* B$_{2}$InN$_{6}$Sc$_{2}$Y (Cm, No. 8): r2SCAN meta-GGA V/N 11.4 Å^3/atom
* AlMoNb (Imma, No. 74): HSE06 hybrid DFT calculated energy gap 0.00 eV
* GaInV$_{10}$ (C2/m, No. 12): optB86b-vdW DOS within ~0.4 eV of E$_{F}$ 1.013 states/eV per atom
* Ga$_{2}$NiSe$_{4}$ (I$\bar{4}$, No. 82): DFT (PBEsol) calculated energy gap 0.00 eV
* anatase HfO2 (I41/amd), at 6 GPa: PET-OMAD-S (machine-learned potential) V/N 13.4 Å^3/atom; vs experimental value: HfO2 (P21/c) at ambient pressure: volume = 11.53 Å³/atom (diffraction)
* Ga$_{2}$MgTe$_{4}$ (P$\bar{4}$2m, No. 111): DFT-LDA V/N 30.2 Å^3/atom
* Ru$_{6}$SiZn (P4/mmm, No. 123), same cell size and shape as Fe$_{6}$ZnSi: r2SCAN meta-GGA lowest zone-centre optic mode frequency (negative when imaginary) -113.3 cm^-1
* Ba2ZnF6 (P-3m1), +0.75% uniaxial strain along [0001]: HSE06 hybrid DFT calculated minimum direct energy gap 8.321 eV